DFT results

Li4Ag2InBi [R3m], (11-20) surface, 7.0 Å film by RPBE (remark: doubtful: it includes the strain energy of another functional's geometry) -> γ_surf 0.58 J/m²
SiC [C2/m] by DFT-PBEsol -> computed energy of the lowest unoccupied state relative to the highest occupied state 0.112 eV
ferroelectric LiNbO3(11-20) surface, 10.3 Å slab by PET-MAD-S 1.6 (machine-learned potential) -> γ_surf 1.17 J/m²
Cd9TeSe8 [R3m], far pair by DFT (r2SCAN) -> cell parameter a 13.12 angstrom, length of lattice vector c 21.41 angstrom, minimum distance between the two tellurium atoms 7.130 angstrom
PbGeSSe(110) surface [Pmn21], 7.6 Å slab by MS2 -> CBM depth below vacuum 3.57 eV
cadmium lead bromide CdPb2Br6, atomically thin sheet by DFT (r2SCAN) -> nearest-neighbor distance averaged over all atoms 2.863 angstrom, vertical distance between the top and bottom atoms 3.231 angstrom, cell parameter a 7.465 angstrom, avg. distance from Pb to its 6 NNs 3.051 angstrom, avg. distance from Cd to its 6 NNs 2.809 angstrom
SnPb2Si3Ge6 [Cm] by PET-OMAD-S (machine-learned potential) -> G_VRH 26.74 GPa, Young's modulus E in the Hill approximation 69.19 GPa, highest phonon frequency at q = 0 for the cell used in the calculation 369.2 cm-1, excess enthalpy over a mechanical mixture of Cm SnSiGe2 and Cm PbSiGe2 5.569 meV atom⁻¹
WSiC2 [P63mc] by DFT-PBE -> average DOS within approximately ±0.2 eV of the Fermi level 0.464 states/eV per atom, G_VRH 98.53 GPa, Young's modulus E in the Hill approximation 257.2 GPa, elastic stiffness coefficient c11 388.6 GPa, elastic stiffness coefficient c12 132.0 GPa, elastic stiffness coefficient c13 121.1 GPa
YSc2N3 [I4/mmm], (110) surface, 6.9 Å film by DFT (r2SCAN) -> computed min. direct gap 0.529 eV
Ga4TeSe3 [P3m1], Si_Ga (site 1 of 4), 6.25% Si-doped by PBE+D3(BJ) -> cell parameter a 3.874 angstrom, length of lattice vector c 15.84 angstrom, average bond length at the dopant site (4 nearest neighbors) 2.400 angstrom, per-atom volume change ΔV/V0 -0.256 %
molybdenum rhenium tin sulfide MoReSn2S8 [Pmm2], Bi_Sn (site 2 of 2), 1 in every 4 substituted by PBE+D3(BJ) -> substitutional energy 0.69 eV
Co2Cu2In3Al3 [Pm] by PET-OMat-S (machine-learned potential) -> G_VRH 51.39 GPa, Young's modulus E in the Hill approximation 131.2 GPa, highest phonon frequency at q = 0 for the cell used in the calculation 342.3 cm-1
scandium indium aluminum nitride Sc3InAlN5 [I4mm] by DFT (LDA) (remark: doubtful: the gap is so narrow that the bands may be inverted) -> average electron effective mass 0.23 m₀
Mg3SSeTe(11-20) surface [P3m1], 6.4 Å slab by PBE0@PBE -> computed min. direct gap 3.834 eV
In2SeS [R3m], atomically thin sheet, number of layers: 4 by PBE+D3(BJ) -> cleaving energy 0.31 J/m²
Ag2S [P43212] by DFT (LDA) -> average DOS within approximately ±0.4 eV of the Fermi level 0.181 states/eV per atom
yttrium rhodium silicide YRh2Si2 [I4/mmm], Au_Rh, 1 in every 10 substituted by rSCAN -> average DOS within approximately ±0.4 eV of the Fermi level 0.447 states/eV per atom
molybdenum phosphide MoP [P63/mmc] by DFT-PBEsol -> formation enthalpy -0.70 eV per atom
SnSi5 [Fmm2], neutral Si-on-Sn antisite (site 2 of 2), 36-atom cell by GLLB-SC -> computed widest gap in the density of states around EF 0.479 eV
NaCl-type SrTe, Hg_Sr, 1 in every 16 substituted by r²SCAN+SOC (remark: doubtful: it includes the strain energy of another functional's geometry) -> substitutional energy 4.85 eV
WSO6 [R-3] by DFT-PBE -> harmonic average of the effective mass of holes over crystal directions 2.804 m₀, G_VRH 140.4 GPa, Young's modulus E in the Hill approximation 306.3 GPa, highest phonon frequency at q = 0 for the cell used in the calculation 958.5 cm-1, νH 0.091, speed of sound (longitudinal, polycrystalline) 7.038 km s⁻¹
calcite (CaCO3) by DFT-PBE -> computed band-gap energy 5.12 eV
cubic Laves phase SrIr2, Cu_Ir, 1 in every 16 substituted by DFT-PBEsol -> average DOS within approximately ±0.4 eV of the Fermi level 0.880 states/eV per atom
stishovite (SiO2) [P42/mnm] by HSE06@PBE -> computed band-gap energy 7.53 eV; vs experiment: optical gap 8.75 eV (single crystal, 290 K, optical absorption threshold)
intermetallic CaMg2Bi2(0001) surface [P-3m1], 15.2 Å slab by DFT-PBEsol -> ionization potential (IP) 3.80 eV
Hf3ZrS8 [C2/m] by PBE+D3(BJ) -> cell parameter a 13.08 angstrom, lattice constant b 3.614 angstrom, length of lattice vector c 12.51 angstrom, calculated density 5.643 g/cm^3, nearest-neighbor distance averaged over all atoms 2.542 angstrom, ∠(a, c) of the conventional cell 118.5 °
Ge3Si2C [P3m1] by GFN1-xTB (tight binding) -> average DOS within approximately ±0.4 eV of the Fermi level 0.114 states/eV per atom
Se3S [P31], I substituting for S, 1 in 9 by DFT-PBEsol -> net spin magnetisation per cell 1 μB, largest atomic spin magnetic moment 0.254 μB
wurtzite BN(10-10) surface, 11.0 Å slab by HSE06@PBE -> computed band-gap energy 5.30 eV; vs experiment: bulk BN (phase not stated): band gap 6.4 eV (300 K, indirect)
HfSiO4 [I41/amd], (110) surface, 9.4 Å film by PBE0@PBE -> computed min. direct gap 6.944 eV
γ-CuI(110) surface, 6.3 Å slab by DFT-PBEsol -> CBM depth below vacuum 4.01 eV; vs experiment: CuI (F-43m): electron affinity 3 eV
copper indium aluminum oxide Cu2InAlO4 [P-3m1], (11-20) face, 7.7 Å slab by DFT-PBEsol -> CBM depth below vacuum 4.22 eV